We ran the Hubbard-I limit (on PBEsol, with multiplets scaled to measurement) on Sm2MgRh2 in Immm and found that its 4f electron-addition energy relative to the Fermi level is 1.20 eV and its valency of the lanthanide ion within Hubbard-I is 3.